Calculated properties

crystal & space group & functional & remark & result & lab value \\
\hline
Li$_2$U$_3$V$_2$O$_{15}$ & No. 141 & r2SCAN & - & calculated direct band gap 2.72 eV; calculated band gap in the presence of spin-orbit coupling 2.31 eV & - \\
V4O7F5 & P1 & HSE06 & - & calculated direct band gap 2.46 eV & - \\
CoMnP$_4$O$_{12}$ & No. 15 & HSE06 & - & calculated direct band gap 4.82 eV & - \\
ordered Hf$_{0.5}$Zr$_{0.5}$O$_2$ & No. 88 & HSE06 & - & calculated direct band gap 6.03 eV; calculated band gap in the presence of spin-orbit coupling 5.98 eV; calculated minimum direct band gap with spin-orbit coupling 6.03 eV & - \\
Li$_3$CrO$_4$ & No. 7 & HSE06 & - & calculated direct band gap 2.52 eV & - \\
C$_2$H$_8$Cl$_2$N$_4$NiS$_2$ & No. 9 & r²SCAN+rVV10 & - & calculated direct band gap 1.42 eV & - \\
KNaAl$_2$O(AsO$_4$)$_2$ & No. 62 & HSE06 & - & calculated direct band gap 5.77 eV; calculated band gap in the presence of spin-orbit coupling 5.77 eV & - \\
Cs$_2$AuVS$_4$ & No. 70 & HSE06 & - & calculated direct band gap 2.09 eV; calculated band gap in the presence of spin-orbit coupling 1.94 eV; calculated minimum direct band gap with spin-orbit coupling 2.07 eV & - \\
K$_2$TiO$_2$S & No. 15 & HSE06 & - & calculated direct band gap 3.88 eV; calculated band gap in the presence of spin-orbit coupling 3.84 eV & - \\
RbErP$_2$Se$_7$ & No. 5 & HSE06 & 4f levels left out & calculated direct band gap 2.28 eV & - \\
ε-GaTe & P-6m2 & HSE06 & - & calculated direct band gap 1.43 eV; calculated band gap in the presence of spin-orbit coupling 0.96 eV; calculated minimum direct band gap with spin-orbit coupling 1.33 eV & GaTe (P63/mmc): smallest direct gap = 1.45 eV (film, optical transmission); GaTe (layered, C2/m): band gap = 1.8 eV (0 K) \\
Cs$_2$ReF$_7$ & No. 15 & HSE06 & - & calculated direct band gap 4.44 eV & - \\
Au$_2$InAlTe$_4$ & No. 82 & HSE06 & - & calculated direct band gap 0.63 eV; calculated band gap in the presence of spin-orbit coupling 0.42 eV; calculated minimum direct band gap with spin-orbit coupling 0.42 eV & - \\
C$_9$H$_{11}$N$_3$O$_2$ & No. 9 & HSE06 & - & calculated direct band gap 3.89 eV; calculated band gap in the presence of spin-orbit coupling 3.84 eV & - \\
HgScPuO$_6$ & No. 163 & HSE06 & - & calculated direct band gap 2.74 eV & - \\
Sr$_2$Ni(SeO$_3$)$_2$Cl$_2$ & No. 14 & HSE06 & - & calculated direct band gap 5.00 eV & - \\